Computed values

Al2GeTe (space group I-42d, #122) | DFT (r2SCAN) | bulk modulus 56 GPa
Pt2Cu3 (space group P63/mmc, #194) | DFT (r2SCAN) | bulk modulus 206 GPa
CrH3 (space group R-3c) | DFT (r2SCAN) | bulk modulus 35 GPa
Co3Ni12Ga (space group Im-3m, #229) | DFT (r2SCAN) | bulk modulus 213 GPa
indium mononitride (InN) | DFT (r2SCAN) | bulk modulus 140 GPa [experimental value: bulk modulus = 126 GPa (powder)]
Li2BaNb4O8 (space group P21/m, #11) | r2SCAN+rVV10 | bulk modulus 163 GPa
Si8BC8P (space group P3m1) | r2SCAN+rVV10 | bulk modulus 220 GPa
V2W2O11 (space group P-1, #2) | r2SCAN+U | bulk modulus 86 GPa